Calculated properties

[MS2] ordered In0.5Ga0.5N in No. 160, +2.4% shear strain between [11-20] and [1-100] (remark: doubtful: the gap is so narrow that the bands may be crossed or inverted): computed smallest direct gap = 0.112 eV; vs experiment: In0.5Ga0.5N (alloy, wurtzite, P63mc): band gap = 1.75 eV (film, 295 K, optical absorption)
[GW (G0W0 from PBE)] Sc6TeO12 in No. 148, at 4 GPa: computed smallest direct gap = 5.948 eV, median energy of the optical transitions = 10.45 eV
[HISS] lead niobium oxide PbNb6O16 in No. 38: computed smallest direct gap = 4.021 eV
[HSE06] RbNa2P in Pmmn, on the lattice of CsNa2P: computed smallest direct gap = 0.667 eV
[GLLB-SC] zincblende BP: computed smallest direct gap = 4.098 eV; vs experiment: BP (F-43m): smallest direct gap = 4.25 eV (film, photo- and electroreflectance)
[r²SCAN+D3(BJ)] CH6F6N3As in No. 166, at 6 GPa (remark: doubtful: two programs disagree under rVV10): computed smallest direct gap = 3.822 eV
[HSE06+D3(BJ)] C6H4ClN3 in P-1, at 0.5 GPa: computed smallest direct gap = 3.709 eV, hole mass (harmonic mean over directions) = 3.770 m_e
[rev-vdW-DF2] SeO2 in Pmc21, +1.5% biaxial strain in the (100) plane, other dimensions held (remark: doubtful: it relaxed to a cell whose proportions differ from the given one's by over 8%): computed smallest direct gap = 3.655 eV
[HSE06] MgGaSiN3 in No. 9, +1% biaxial strain in the (001) plane: computed smallest direct gap = 4.935 eV, hole mass (harmonic mean over directions) = 1.230 m_e, energy relative to the unstrained cell = 2.722 meV/atom, mean in-plane stress, positive in tension = 4.065 GPa
[r2SCAN] K3AlF6 in Fm-3m: computed smallest direct gap = 7.431 eV
[r2SCAN] ScIn2B2N5 in No. 160: computed smallest direct gap = 0.997 eV
[GW (G0W0 from r²SCAN)] W2CrSe4Te2 in No. 156, at 8 GPa: computed smallest direct gap = 0.951 eV
[HSE06] famatinite Cu3SbS4 in I-42m, +1% uniaxial strain along [001] (remark: doubtful): computed smallest direct gap = 0.464 eV; vs experiment: unstrained Cu3SbS4 (famatinite, I-42m): band gap = 0.74 eV (298 K)
[DD-RSH-CAM] ZrP2O6Cl2 in No. 164: computed smallest direct gap = 7.699 eV
[MN15-L] calcium aluminum telluride Ca2Al2Te5 in No. 164: computed smallest direct gap = 1.237 eV
[DD-RSH-CAM] SiO2 in No. 14, -1.5% biaxial strain in the (100) plane: computed smallest direct gap = 10.96 eV; vs experiment: unstrained SiO2 (P42/mnm): optical gap = 8.75 eV (single crystal, 290 K, optical absorption threshold)